Computed values

Formula, Symmetry, experimental value, Method, Mean atomic volume [Å^3/atom]
Cs6TaNbPo8, "P-43m, #215", -, DFT (PBEsol), 48.4
Pt2IBr2Cl3, "Cc, #9", -, DFT (PBEsol), 26.5
Sr5CaHfO8, "Immm, #71", -, MACE-MPA-0 (machine-learned potential), 17.2
Al3GaO4, "C2, #5", -, HSE06 hybrid DFT, 12.8
Cs2KRbTe6, "Cm, #8", -, HSE06 hybrid DFT, 44.1
Ca4Mg, "P-421c, #114", -, DFT (PBEsol), 38.0
CrNi5, "Amm2, #38", -, MEAM (force field), 11.1
RhPoBr, "C2/m, #12", -, optB88-vdW, 27.4
Cd4SSeTe2, Pmmm, -, r2SCAN meta-GGA, 25.1
Ba4CaMg3Ge4, "Pm, #6", -, DFT (PBEsol), 28.5
MoTa2AlC3, Cm, -, r2SCAN meta-GGA, 11.6
SrAuGa2Sn, "Imm2, #44", -, r2SCAN meta-GGA, 23.2
TaTi3V4Si4, "I4mm, #107", -, PET-MAD-S 1.6 (machine-learned potential), 14.4
ZrS2, "R-3m, #166", -, optB86b-vdW, 22.7
FeTa2O6, "C2/m, #12", FeTa2O6 (P42/mnm): volume = 11.52 Å³/atom (diffraction), MACE-MPA-0 (machine-learned potential), 12.9
Mg3Au2In, "P4/mmm, #123", -, r2SCAN meta-GGA, 19.2
In2F3, "C2/m, #12", -, HSE06 hybrid DFT, 18.7
MgLaSn, "I4/mmm, #139", -, DFT (PBEsol), 27.9
TaMoNiAl, "F-43m, #216", -, r²SCAN+rVV10, 14.5
Mg6TeSe5, "C2/m, #12", -, DFT (PBEsol), 21.2
CoAl, "P213, #198", -, r²SCAN+rVV10, 11.7
Ti6Al2P, "P-62m, #189", -, rMS-RPBEl, 16.4
AgCu2Al, "Pmmn, #59", -, r2SCAN meta-GGA, 13.6
MgBe2Hg9S6Te6, Cm, -, r2SCAN meta-GGA, 28.1
SrPtZn, "P63/mmc, #194", -, DFT (PBEsol), 22.7
ScAgF4, P21/c, -, HSE06 hybrid DFT, 15.5
CdHgZn3Te5, Cm, -, r2SCAN meta-GGA, 31.1
NbW3Co2Ni2Ge4, "Pm, #6", -, HSE06 hybrid DFT, 13.4
NaCl-type NpS, -, -, LDA+U, 20.9
VCr, Cmmm, -, r2SCAN meta-GGA, 12.1
rock-salt AgBr, -, volume = 24.04 Å³/atom (diffraction), DFT (PBEsol), 22.8
Y4Al2O9, "P21/c, #14", "volume = 13.60 Å³/atom (293 K, diffraction)", MACE-MPA-0+D3(BJ) (machine-learned potential), 13.7